Simulation summary

Task: estimate the r²SCAN result for hexagonal U5Co9B4 (space group P6/mmm, No. 191) (remark: the magnetic order is undecided).
Answer: maximum local magnetic moment 1.64 μ_B, saturation magnetic polarisation J_s 0.00 T and modulus of the electron spin polarization P(E_F) 0.0 %

Q: What does r2SCAN+U+rVV10 give for orthorhombic SrFeScO4 (space group Pmn2_1, No. 31)?
A: The maximum local magnetic moment is 3.64 μ_B, the saturation magnetic polarisation J_s is 0.00 T and the lowest energy among non-FM spin configurations, referenced to FM is -1.1 meV per magnetic atom.

Q: What does GGA-PBE give for NiP (space group P63/mmc)?
A: The average volume per atom is 12.6 Å³/atom.
Experimentally, NiP (Pbca) has a volume of 12.72 Å³/atom (diffraction).

Task: estimate the HSE06 result for monoclinic HfO2 (space group C2/c, No. 15).
Answer: average volume per atom 11.5 Å³/atom
In experiments on HfO2 (P21/c), the volume is 11.53 Å³/atom (diffraction).